{"formula": "PbCl2-type stannous chloride", "case": "r2SCAN+rVV10 optimized structure", "xc": "B3LYP", "remark": "it relaxed far from the starting structure", "theoretical least direct gap [eV]": 4.63, "experiment": "band gap = 3.9 eV (300 K, diffuse reflectance)"}
{"formula": "Tl2BiP2S7", "sg": "C2/c", "xc": "HSEsol", "theoretical least direct gap [eV]": 2.88}
{"formula": "cubic perovskite barium zirconate", "case": "structure relaxed at the r²SCAN level", "xc": "HISS", "theoretical least direct gap [eV]": 5.82, "experiment": "smallest direct gap = 5.3 eV (cubic perovskite, Γ-Γ)"}
{"formula": "M'-type yttrium tantalate", "case": "structure relaxed at the r²SCAN level", "xc": "G0W0@HSE06", "theoretical least direct gap [eV]": 7.12, "experiment": "YTaO4 (C2/c): optical gap = 5.0 eV (single crystal, absorption edge from Tauc plots of polarized transmittance)"}
{"formula": "1:2 ordered perovskite barium magnesium tantalate", "xc": "HSE06", "theoretical least direct gap [eV]": 5.10}
{"formula": "LFP", "sg": "Pnma", "xc": "BEEF-vdW", "theoretical least direct gap [eV]": 0.71}
{"formula": "wurtzite zinc sulphide", "xc": "OFR2", "theoretical least direct gap [eV]": 2.34, "experiment": "band gap = 3.91 eV (2H, 2 K, gap at Gamma)"}
{"formula": "zinc-blende AlP", "sg": "F-43m", "xc": "PBE", "theoretical least direct gap [eV]": 3.08, "experiment": "smallest direct gap = 3.62 eV (experimental value from Madelung's handbook)"}
{"formula": "YAP (yttrium orthoaluminate)", "xc": "PBE+D3", "theoretical least direct gap [eV]": 5.73}
{"formula": "Na3MoO4Cl", "sg": "P4/nmm", "case": "structure relaxed at the r²SCAN level", "xc": "PBE0", "theoretical least direct gap [eV]": 6.69}
{"formula": "rock-salt strontium telluride", "case": "r2SCAN+rVV10 optimized structure", "xc": "B3LYP", "theoretical least direct gap [eV]": 3.77, "experiment": "smallest direct gap = 3.6 eV (optical spectroscopy)"}
{"formula": "Li2ZnGe", "sg": "F-43m", "case": "structure relaxed at the r²SCAN level", "xc": "DD-RSH-CAM with spin-orbit coupling", "theoretical least direct gap [eV]": 1.28}
{"formula": "CsTbCdSe3", "sg": "Cmcm", "case": "r2SCAN+rVV10 optimized structure", "xc": "an optimally tuned hybrid", "remark": "4f levels left out", "theoretical least direct gap [eV]": 3.85, "experiment": "band gap = 2.6 eV (single crystal, (001) face)"}
{"formula": "orthorhombic SiP", "sg": "Cmc21", "case": "on the r2SCAN+rVV10 structure", "xc": "HSE06", "theoretical least direct gap [eV]": 1.98, "experiment": "band gap = 1.71 eV"}
{"formula": "orthorhombic SrPbO3", "sg": "Pnma", "xc": "optB88-vdW", "theoretical least direct gap [eV]": 0.83, "experiment": "band gap = 1.76 eV (optical)"}
{"formula": "sodium chloride", "xc": "HSE06", "theoretical least direct gap [eV]": 6.44, "experiment": "band gap = 9.0 eV"}
{"formula": "scheelite-type strontium molybdate", "sg": "I41/a", "case": "structure relaxed at the r²SCAN level", "xc": "r2SCANh", "theoretical least direct gap [eV]": 5.01}
{"formula": "FeSi-type osmium monosilicide", "sg": "P213", "case": "structure relaxed at the r²SCAN level", "xc": "QSGW", "theoretical least direct gap [eV]": 0.83, "experiment": "band gap = 0.34 eV (cubic)"}
{"formula": "TmPO4", "sg": "I41/amd", "xc": "rev-vdW-DF2", "remark": "4f levels left out", "theoretical least direct gap [eV]": 6.03}
{"formula": "molybdenum pentafluoride", "sg": "C2/m", "xc": "HSEsol", "remark": "it relaxed far from the starting structure", "theoretical least direct gap [eV]": 2.48}
{"formula": "TeCl4", "sg": "C2/c", "xc": "BEEF-vdW", "theoretical least direct gap [eV]": 3.13}
{"formula": "T′-phase neodymium cuprate", "xc": "r2SCAN+D3", "remark": "4f levels left out", "theoretical least direct gap [eV]": 0.82}
{"formula": "ordered In0.5Al0.5P", "sg": "I-42d", "xc": "PBE", "theoretical least direct gap [eV]": 1.67, "experiment": "In0.5Al0.5P (zincblende random alloy, F-43m): smallest direct gap = 2.6 eV (film, low-temperature optical absorption)"}
{"formula": "Na2In2SiS6", "sg": "Cc", "xc": "LDA", "theoretical least direct gap [eV]": 2.21, "experiment": "band gap = 3.27 eV (monoclinic)"}